First-principles data

Sr2Au2PAs (space group P-6m2), (11-20) surface, 4.4 Å film; sX-LDA; calculated lowest direct bandgap 1.138 eV
ordered Cd0.75Hg0.25S0.5Te0.5 (space group P3m1), (11-20) surface plane, 8.7 Å thick layer; r²SCAN+D3(BJ); calculated lowest direct bandgap 1.672 eV
Bi3Sb3S2Te7 (space group P1), 2D slab, 1 ML; HSE06+D3; calculated lowest direct bandgap 1.526 eV
silver selenide (Ag2Se) (space group Pnma), (010) surface plane, 7.2 Å thick layer; HISS+SOC; calculated lowest direct bandgap 1.467 eV; vs measured: bulk Ag2Se (P212121): band gap 0.15 eV
ordered Ga0.2Al0.8P0.2As0.8 (space group Imm2), (100) surface plane, 4.0 Å thick layer; LDA; calculated lowest direct bandgap 2.026 eV
Pb4SnTe5 (space group I4/mmm); LDA; calculated lowest direct bandgap 0.461 eV; vs measured: Pb0.8Sn0.2Te (alloy, Fm-3m): band gap 0.21 eV (300 K, p-type, electrolyte contact, near-surface region, capacitance-voltage extrapolation)
ordered Cd0.8Zn0.2S0.8Se0.2 (space group Imm2), (010) surface plane, 8.1 Å thick layer; HSE06; calculated lowest direct bandgap 2.466 eV
ordered In0.5Al1.5NP (space group P3m1), (11-20) surface plane, 3.5 Å thick layer; PBEsol; calculated lowest direct bandgap 1.772 eV
LuPO4 (space group I41/a), (001) surface, 11.0 Å film; HISS; calculated lowest direct bandgap 7.650 eV; vs measured: bulk LuPO4 (I41/amd): band gap 8.27 eV (approximate value)
osmium ditelluride (OsTe2), (010)-oriented slab, about 13 Å thick, with selenium in place of the outermost tellurium; HSE06; calculated lowest direct bandgap 1.087 eV
ordered AgTe0.5S0.5 (space group Cmc21), (110) surface plane, 12.2 Å thick layer; HSE06 (remark: doubtful); calculated lowest direct bandgap 0.900 eV
AsP (space group P21/m), 2D slab, number of layers: 3; MS1; calculated lowest direct bandgap 1.039 eV; vs measured: bulk P0.5As0.5 (alloy, Cmce): band gap 0.26 eV (absorption edge from polarised infrared reflection)